Computed values

crystal & space group & case & theory & result & observed \\
\hline
layered hexagonal MgMoN$_2$ & - & - & DFT-HSE06 & calculated bandgap 1.24 eV & - \\
BaNb$_2$Ni & Cmce & - & DFT-r2SCAN & calculated bandgap 0.00 eV & - \\
Zn$_2$GaMoN$_4$ & Pmn2$_1$ & - & DFT-r2SCAN & modulus of elasticity in shear 69 GPa; Young modulus 182 GPa & - \\
ThTe & Fm-3m & - & r²SCAN+rVV10 & E$_{form}$ -1.18 eV atom⁻¹ & - \\
FeSi$_3$P$_5$ & P6$_3$/mmc & - & r²SCAN+rVV10 & magnetic moment 0.00 Bohr magnetons per atom & - \\
Si$_3$PCl & Pca2$_1$ & - & r²SCAN+rVV10 & magnetic moment 0.00 Bohr magnetons per atom & - \\
Mg$_4$HfN$_4$ & R-3m & - & DFT-r2SCAN & magnetic moment 0.00 Bohr magnetons per atom & - \\
FeSb2O4 & P42/mbc & - & r²SCAN+U+rVV10 & bulk modulus B 58 GPa & bulk modulus 49 GPa (298 K, high-pressure X-ray powder diffraction) \\
TiMnSi$_2$ & Pbam & double counting: fixed, bands: r2scan, kelvin: 600 & r²SCAN+DMFT at 600 K with a fixed double counting, paramagnetic & charge gap of the paramagnetic DMFT solution 0.0 eV; DMFT local moment m$_{loc}$ on long timescales 0.75 μ_B; largest DMFT instantaneous on-site magnetic moment (z component) 1.99 μ_B & - \\
ScAsTe & Pnma & - & r²SCAN+rVV10 & calculated bandgap 0.29 eV & - \\
AuSbTe$_3$ & P-1 & - & r²SCAN+rVV10 & cell volume per atom 28.9 Å³/atom & - \\
BaB$_3$C$_2$N & C2/c & - & DFT-r2SCAN & cell volume per atom 13.4 Å³/atom & - \\
LiNb$_{24}$O$_{24}$ & Pm-3m & spin-unpolarized & DFT-r2SCAN & density 7.20 g/cm^3; E$_{coh}$ 6.76 eV atom⁻¹; DOS at E$_F$ 0.377 per eV per atom & - \\
Mn$_4$Ni$_3$As$_4$ & P-43m & - & DFT-r2SCAN & E$_{form}$ -0.43 eV atom⁻¹ & - \\
Ho$_4$TcGe & P2$_1$/m & spin-unpolarized & DFT-r2SCAN & cell volume per atom 24.4 Å³/atom & - \\
HgMn$_4$Te$_4$ & I4/mmm & - & DFT-HSE06 & calculated bandgap 1.75 eV & - \\
Cu$_5$MnO$_4$ & P2$_1$/c & - & r²SCAN+U & E$_{form}$ -0.88 eV atom⁻¹ & - \\
Fe$_3$Rh$_4$Sn & Im-3m & - & DFT-r2SCAN & modulus of elasticity in shear 62 GPa; Young modulus 169 GPa & - \\
rutile SnO$_2$(100) & P4$_2$/mnm & - & r²SCAN+rVV10 & ionization potential 8.45 eV & SnO2 (rutile, P42/mnm): ionisation energy 8.5 eV \\
LiMgTi$_4$V$_2$N$_8$ & C222 & - & DFT-PBEsol & modulus of elasticity in shear 195 GPa; Young modulus 472 GPa & - \\
LaSc$_2$N$_3$ & Imm2 & - & DFT-r2SCAN & calculated bandgap 1.20 eV & - \\
LiGaAl$_3$As$_3$Se$_2$ & Imm2 & - & DFT-r2SCAN & calculated bandgap 1.99 eV & - \\
Rh2Sb & Pnma & - & DFT-r2SCAN & magnetic moment 0.00 Bohr magnetons per atom & - \\
YAl$_3$Se$_6$ & P1 & - & r²SCAN+rVV10 & calculated E$_g$ (direct) 1.32 eV & - \\